First-principles data

We ran HSE06 hybrid DFT on Sc5GeSeS4 (space group C2/m) (+3.6% biaxial strain in the (010) plane) and found that its V/N is 21.4 Å3/atom.
We ran r2SCAN+rVV10 on MnRh3O8 (space group R-3m) (remark: doubtful) and found that its magnetization M is 0.00 μ_B/atom.
We ran r2SCAN meta-GGA on rhombohedral CoMn₃V₂Ge₂ (space group R3m, No. 160) and found that its V/N is 11.5 Å3/atom.
We ran HSE06 hybrid DFT on rhombohedral In₂YKCl₆ (space group R3, No. 146) and found that its computed minimum direct band gap is 4.800 eV.
When cubic BiInHf₆ (space group Pm3̄, No. 200) (with the lattice vectors of Ti₆InBi) is calculated with PET-MAD-S 1.6 (machine-learned potential), the v_L (polycrystal) is 4.381 km s⁻¹, the transverse sound velocity v_t of the polycrystalline aggregate is 2.205 km s⁻¹ and the Debye temperature from elastic constants is 279.8 K.
When monoclinic arsenic monoselenide (space group P2₁/c, No. 14) (P = 2 GPa) is calculated with rev-vdW-DF2, the conduction-band effective mass is 0.45 m0.
We ran SOGGA on orthorhombic Pt₃ReO₆ (space group Cmmm, No. 65) and found that its average DOS within approximately ±0.2 eV of the Fermi level is 0.545 states/eV per atom.
We ran MACE-MPA-0 (machine-learned potential) on tetragonal ScYSe (space group P4/nmm, No. 129) (-1.6% equibiaxial strain in (001)) and found that its energy relative to the unstrained structure is 5.696 meV per atom and its average in-plane stress (tensile positive) is -2.634 GPa.
When orthorhombic Au₃Ti (space group Pmmn, No. 59) is calculated with EAM (force field), the V/N is 17.6 Å3/atom.
We ran DFT (PBEsol) on trigonal ScHgCsCl₆ (space group P312, No. 149) (remark: without LO-TO splitting) and found that its ω_max(Γ) is 299 cm-1.
We ran DFT (PBEsol) on cubic InRu₂Pa (space group Fm3̄m, No. 225) (+1.6% equibiaxial strain in (001), other strain components zero) and found that its average nearest-neighbour interatomic distance is 2.889 Å, its shortest bond length from Pa to its first coordination sphere is 2.889 Å and its distance from protactinium to the furthest atom in its first coordination sphere is 2.889 Å.
When tetragonal Ti₂SiPTe₂ (space group P4̄m2, No. 115) is calculated with HSE06+D3(BJ), the lowest zone-center optical phonon frequency (negative if imaginary) is 84.47 cm-1.
When Pd2AgCu3 (space group I4/mmm) is calculated with r2SCAN+D3(BJ), the V/N is 13.3 Å3/atom.
We ran r2SCAN+rVV10 on monoclinic gallium diiodide (space group Cm, No. 8) and found that its conduction-band effective mass is 1.00 m0.
We ran SevenNet-0 (machine-learned potential) on monoclinic RuKO₃ (space group P2₁/m, No. 11) and found that its Voigt–Reuss–Hill shear modulus is 17.12 GPa, its Hill-averaged Young's modulus is 46.06 GPa, its polycrystalline Poisson's ratio ν (Hill average) is 0.345, its v_L (polycrystal) is 4.154 km s⁻¹, its transverse sound velocity v_t of the polycrystalline aggregate is 2.021 km s⁻¹ and its Debye temperature from elastic constants is 274.7 K.
We ran r2SCAN+D3(BJ) on BrI (space group Cmcm) (-3% biaxial strain in the (001) plane) and found that its V/N is 36.0 Å3/atom.
When trigonal Bi₂CdO₆ (space group P3̄1m, No. 162) is calculated with DFT (PBEsol), the average DOS within approximately ±0.2 eV of the Fermi level is 0.328 states/eV per atom, the Voigt–Reuss–Hill shear modulus is 36.21 GPa, the Hill-averaged Young's modulus is 97.17 GPa, the elastic stiffness c11 is 200.1 GPa, the elastic stiffness c12 is 117.7 GPa and the elastic stiffness c13 is 67.90 GPa.
When CsFe2Sb2 (space group I4/mmm) is calculated with r2SCAN meta-GGA, the average DOS within approximately ±0.2 eV of the Fermi level is 0.556 states/eV per atom, the DOS spin polarization near E_F is -28.50 % and the maximum spin magnetic moment on a single atom is 2.731 μ_B.
We ran PBEsol+D3(BJ) on stannite copper cadmium germanium selenide (space group I4̄2m, No. 121) (-1.5% equibiaxial strain in (100)) and found that its V/N is 22.1 Å3/atom.
When tetragonal AlMn₃Ta₂ (space group P4/mmm, No. 123) is calculated with BLYP (remark: doubtful: it includes the strain energy of another functional's geometry), the E_f is -0.17 eV atom⁻¹.
We ran HSE06 hybrid DFT on cubic Ru₇MnTa₄Hf₄ (space group P4̄3m, No. 215) and found that its computed bandgap is 0.00 eV.
When XeF4 (space group I4/m) (at 4 GPa) is calculated with RS-DDH+SOC, the computed bandgap is 6.17 eV.
When orthorhombic Zn₂Pb₂S₃Te (space group Amm2, No. 38) (P = 1 GPa) is calculated with HSE06 hybrid DFT, the lattice constant a is 4.093 Å, the unit-cell parameter b is 9.113 Å, the unit-cell edge length c is 11.75 Å, the calculated density is 5.825 g cm⁻³, the average nearest-neighbour interatomic distance is 2.536 Å and the shortest bond length from Pb to its first coordination sphere is 2.796 Å.
In experiments on unstrained PbO (Pbcm), the volume is 19.08 Å³/atom (diffraction). When orthorhombic lead(II) oxide (under uniaxial strain of -1% in the [010] direction) is calculated with rev-vdW-DF2, the V/N is 19.5 Å3/atom.